DFT results

Ag3Cs4F12 (space group Im-3, No. 204) by PBE → formation enthalpy -1.91 eV atom⁻¹
O2Si (space group P-62c, No. 190) by PBE → formation enthalpy -2.76 eV atom⁻¹; vs experiment: O2Si (P3121): formation enthalpy = -910.9 kJ/mol (298 K, Kubaschewski thermochemical tables)
BaO4SrV (space group P4/nmm, No. 129) by r2SCAN+U → net magnetization 0.00 Bohr magnetons per atom
F6MgSi (space group Fm-3m, No. 225) by r2SCAN → formation enthalpy -3.61 eV atom⁻¹
CoMnS2 (space group I-42d, No. 122) by r2SCAN+rVV10 → volume per atom 19.1 Å³ per atom
N4S2U3Zr (space group P-3m1, No. 164) by r2SCAN → volume per atom 16.5 Å³ per atom
Fe3K2LiSe4 (space group C2/m, No. 12) by r2SCAN → volume per atom 22.4 Å³ per atom
BBrO3Pb2 (space group P321, No. 150) by r2SCAN+rVV10 → volume per atom 20.3 Å³ per atom
CuPYb (space group P-62m, No. 189) by r2SCAN → net magnetization 0.00 Bohr magnetons per atom
CoMg2Mn3O8 (space group C2/m, No. 12) by r2SCAN → crystallographic density Dx 4.51 g/cm3, decomposition energy (negative if stable) 43 meV/atom, atomisation energy per atom 5.09 eV atom⁻¹
O12Se4 (space group I-4, No. 82) by r2SCAN+D4 → crystallographic density Dx 3.39 g/cm3, decomposition energy (negative if stable) 181 meV/atom; vs experiment: O12Se4 (tetragonal, P-421c): density = 3.44 g/cm³ (298 K)
Ca3WO6 (space group P21/c) by PBE → calculated bandgap energy 3.19 eV; vs experiment: band gap = 3.6 eV (powder, diffuse reflectance)